{"formula": "33R-SiC", "case": "+0.8% uniaxial strain along [0001]", "xc": "PBEsol", "V/N [A^3/atom]": 10.4, "experiment": "unstrained SiC (P3m1): volume 10.35 Å³/atom (diffraction)"}